Q: What does HSE06@PBE give for a 2D slab of gallium sulfide (GaS)?
A: The conduction band minimum below the vacuum level is 3.22 eV.

In the lab, unstrained In0.5Ga0.5P (alloy, F-43m) shows a highest zone-centre phonon of 372 cm⁻¹ (infrared transmission).
Task: estimate the PET-OMAD-S (machine-learned potential) result for ordered In0.5Ga0.5P (R3m) (at the lattice parameters of InGaAs2) (remark: without LO-TO splitting).
Answer: highest optical phonon frequency at Γ 294 cm-1

Q: What does DFT-PBE give for strontium zirconium titanium oxide (Sr2ZrTiO6) (I4/m) (at the lattice parameters of Sr2HfZrO6)?
A: The ⟨d_NN⟩ is 2.173 Å and the mean distance between the titanium site and the 6 closest atoms is 2.023 Å.

Q: What does GFN1-xTB (tight binding) give for PbSi2N4 (I-42d) (remark: without LO-TO splitting)?
A: The highest optical phonon frequency at Γ is 826 cm-1.

Q: What does DFT-PBEsol give for ordered Cd0.5Hg0.5Se (P3m1)?
A: The lattice parameter a is 4.329 Å, the c-axis lattice parameter is 7.062 Å, the calculated density is 6.822 g/cm^3, the ⟨d_NN⟩ is 2.647 Å and the d_min(Hg–any atom) is 2.656 Å.

Q: What does AM05 give for indium aluminum oxide (InAlO3) (R-3c)?
A: The reciprocal of the direction-averaged inverse hole effective mass is 1.734 m0.

Q: What does PET-OMAD-S (machine-learned potential) give for yttrium indium aluminum nitride (YInAlN3) (Imm2) (at 4 GPa)?
A: The mean atomic volume is 11.5 A^3/atom.

Q: What does PET-OMAD-S (machine-learned potential) give for Sn2GeSeTe2 (P-3m1) (biaxially strained by +0.8% in the (0001) plane)?
A: The mean atomic volume is 27.8 A^3/atom.

Task: estimate the Tersoff (force field) result for ordered Ge0.0625Si0.9375 (P3m1) (shear strain of +2.4% between the [0001] and [11-20] directions).
Answer: strain-induced change in total energy 1.668 meV per atom and τ 1.102 GPa

Task: estimate the SevenNet-l3i5+D3(BJ) (machine-learned potential) result for Cu2ScAlO4 (P-3m1).
Answer: lowest zone-center optical phonon frequency (negative if imaginary) 56.55 cm-1

Q: What does HSE06+D3(BJ) give for ordered Ge0.25Si0.75O2 (P3)?
A: The calculated bandgap energy is 6.61 eV.

Q: What does SevenNet-l3i5 (machine-learned potential) give for intermetallic Ta6AuCu (Pm-3) (remark: without LO-TO splitting)?
A: The highest optical phonon frequency at Γ is 195 cm-1.